When rhombohedral ScZn<sub>3</sub>GaSe<sub>6</sub> (No. 160) is calculated with HSE06+D3(BJ), the calculated band gap is 0.57 eV.
We ran PBEsol on orthorhombic BaS<sub>3</sub> (No. 41) and found that its calculated smallest direct gap is 0.966 eV. As measured, BaS3 (P-421m) has an optical gap of 2.6 eV (give or take 0.1, at room temperature, from a Tauc plot of transmittance, on a polycrystalline film).
When triclinic PbB<sub>2</sub>ZrS<sub>3</sub>O<sub>3</sub> (No. 1) is calculated with SevenNet-l3i5 (machine-learned potential), the volume is 17.8 Å³/atom.
We ran LDA on BaMn2Bi2O (P4/mmm) and found that its density of states within about 0.4 eV of the Fermi level is 0.560 states/eV per atom and its largest spin moment on one atom is 3.227 μB.
When tetragonal Hf<sub>2</sub>GaBi<sub>3</sub> (No. 115) (at 3 GPa) is calculated with HSE06, the lowest optical phonon at the zone centre (negative if imaginary) is 63.18 cm⁻¹.
When tetragonal Rh<sub>2</sub>AgCu<sub>3</sub> (No. 123) is calculated with AM05, the net moment is 0.11 μB/atom.
When monoclinic Cd<sub>2</sub>HgSe<sub>2</sub>S (No. 8) is calculated with r²SCANh+SOC, the calculated band gap is 0.99 eV.
We ran HSE06 on InBiO2 (C2/m) and found that its density of states within about 0.4 eV of the Fermi level is 0.132 states/eV per atom.